Within MACE-MPA-0+D3(BJ) (machine-learned potential), Hg2TeO3 (Pma2, no. 28) (under an applied pressure of 2 GPa) (remark: doubtful) is found to have a volume per atom of 17.4 Å^3/atom. In experiments on Hg2TeO3 (Pma2) at ambient pressure, the volume is 19.69 Å³/atom (diffraction).
Within MACE-MPA-0 (machine-learned potential), MnFe2Ni3 (P2/m) (remark: without LO-TO splitting) is found to have a highest optical phonon frequency at Γ of 269 cm^-1.
Within PBEsol, MgPb (Pmma) (+1% uniaxial strain along [010]) is found to have a lattice parameter along the a axis of 5.326 Å, a lattice constant b of 3.575 Å, a length of lattice vector c of 5.324 Å, a crystal density of 7.586 g/cm3, an average nearest-neighbor distance of 3.203 Å and a shortest Mg–neighbor distance in the first coordination shell of 3.203 Å.
ordered Ga0.5Al0.5P0.875As0.125 (P3m1, no. 156) (ε_[0001] = +0.5%, uniaxial) was studied in PBEsol, where its volume per atom equals 20.6 Å^3/atom.
ordered HgS0.4Se0.4Te0.2 (R3m, no. 160) was studied in PBE, where its heat of formation equals -0.14 eV atom⁻¹.
ordered MoTiSi1.5Ge0.5 (Pm, no. 6) (ε_biax = -1% in the (001) plane) was studied in PBEsol, where its lattice parameter along the a axis equals 5.057 Å, its lattice constant b equals 2.922 Å, its length of lattice vector c equals 7.935 Å, its crystal density equals 6.296 g/cm3, its average nearest-neighbor distance equals 2.568 Å and its shortest Ge–neighbor distance in the first coordination shell equals 2.597 Å.
Within LDA, RuFe3C4 (R3) is found to have a volume per atom of 8.6 Å^3/atom.
Within PBEsol, ordered Ga0.25Al0.75P0.25Sb0.75 (Cm, no. 8) is found to have a lattice parameter along the a axis of 14.01 Å, a lattice constant b of 4.227 Å, a length of lattice vector c of 7.329 Å, a crystal density of 4.250 g/cm3, an average nearest-neighbor distance of 2.519 Å and a conventional unit-cell parameter β of 100.1 deg.
Within PBEsol, AsMn2SbO6 (R3m, no. 160) is found to have a density of states within about 0.2 eV of the Fermi energy of 0.149 states/eV per atom, a spin polarisation of the electronic states near the Fermi level of 100 % and a largest atomic spin magnetic moment of 3.271 μ_B.
Within SevenNet-0 (machine-learned potential), rutile GeO2 (P42/mnm, no. 136) (ε_biax = -1% in the (001) plane) is found to have a volume per atom of 9.6 Å^3/atom. As measured, unstrained GeO2 (P42/mnm) has a volume of 9.21 Å³/atom (diffraction).
ordered W0.5Mo0.5Se1.5Te0.5 (P3m1, no. 156) (uniaxial [1-100] strain of -4.5%, laterally clamped) was studied in HSE06@PBE, where its computed Eg (direct) equals 1.457 eV.
Within PBE, VNCl (Cmmm, no. 65) (under an applied pressure of 2 GPa) is found to have a first-shell N bond distance (max.) of 1.965 Å and a volume change of -1.661 %.
Within PBE+U, MnCu2F6 (P21/c, no. 14) is found to have a lattice parameter along the a axis of 4.761 Å, a lattice constant b of 4.762 Å, a length of lattice vector c of 10.69 Å and a conventional unit-cell parameter β of 111.5 deg.
Al6Sb5As (Pm, no. 6) (ε_[100] = -1.5%, uniaxial) was studied in PET-MAD-S 1.6 (machine-learned potential), where its strain energy equals 1.384 meV/atom and its axial stress under uniaxial loading (tensile positive) equals -1.076 GPa.
Within PW91, TiNb3Ru8 (P-4m2, no. 115) (with the lattice vectors of TiNb3Co8) is found to have a computed band gap of 0.00 eV.
Within PBE, ordered In0.5Ga0.5Te (I222, no. 23) (ε_biax = +2.4% in the (001) plane) is found to have a computed band gap of 0.00 eV.
Within PBE, CsInOS (Pmm2) (at 3 GPa) is found to have a lattice parameter along the a axis of 3.573 Å, a lattice constant b of 4.017 Å, a length of lattice vector c of 7.247 Å, a crystal density of 4.722 g/cm3, an average nearest-neighbor distance of 2.374 Å and a shortest Cs–neighbor distance in the first coordination shell of 2.793 Å.
Within GLLB-SC, Ge2N2O (Cmc21, no. 36) (uniaxial [001] strain of -1.5%, laterally clamped) is found to have an electron effective mass of 0.34 mₑ.
Within PBE, AlMoCo6 (P4/mmm, no. 123) (remark: doubtful: it includes the strain energy of another functional's geometry) is found to have a heat of formation of -0.06 eV atom⁻¹.
HfZr2Nb2N5 (Immm, no. 71) (ε_biax = +1% in the (001) plane) was studied in PBEsol, where its volume per atom equals 11.3 Å^3/atom.
Within PBE+D3(BJ), ordered AgGa0.5Al0.5O2 (C2/m, no. 12) (under an applied pressure of 10 GPa) is found to have a harmonic average of the effective mass of holes over crystal directions of 1.107 mₑ.
Mo5B2Si (I4/mcm, no. 140) (under an applied pressure of 2.5 GPa) was studied in r2SCAN, where its volume change equals -0.870 %.
WVS3Se (P3m1) (+2% uniaxial strain along [11-20]) was studied in LDA, where its magnetic moment per atom equals 0.11 μB/atom.
Within r2SCAN, MnV2O6 (C2/c, no. 15) is found to have a largest atomic spin magnetic moment of 4.440 μ_B.
α-CsCl (Pm-3m, no. 221) (ε_biax = +1% in the (001) plane) was studied in GW (G0W0 from PBE), where its computed band gap equals 7.38 eV. In experiments on unstrained CsCl (CsCl type, Pm-3m), the band gap is 8.3 eV (mostly low-temperature values).
WGeSi (Cm, no. 8) (ε_[001] = +1.6%, uniaxial) was studied in PBEsol, where its volume per atom equals 14.3 Å^3/atom.
HgGeSeTe (P4/mmm, no. 123) was studied in LDA, where its heat of formation equals -0.08 eV atom⁻¹.
Within PET-OMAD-S (machine-learned potential), MnP-type PtGe (Pnma) (+2.4% shear strain between [001] and [100]) is found to have a strain energy of 2.177 meV/atom and a shear stress of 1.830 GPa.
ordered BiGa0.5Al0.5O3 (P-6m2, no. 187) was studied in PBEsol, where its heat of formation equals -1.77 eV atom⁻¹.
Within PBE+D3(BJ), Ga2NAs (R3m, no. 160) is found to have a density of states within about 0.2 eV of the Fermi energy of 0.139 states/eV per atom.
Within LDA, ordered Si0.5Sn0.5 (Pmma, no. 51) (ε_biax = -2.4% in the (001) plane, all other strains zero) (remark: doubtful) is found to have a lowest optical phonon frequency at Γ (imaginary shown as negative) of 36.94 cm^-1.
Hf2Zr3Ti2N7 (C2/m, no. 12) (ε_[001] = -1%, uniaxial) was studied in SevenNet-0 (machine-learned potential), where its strain energy equals 1.131 meV/atom and its axial stress under uniaxial loading (tensile positive) equals -3.207 GPa.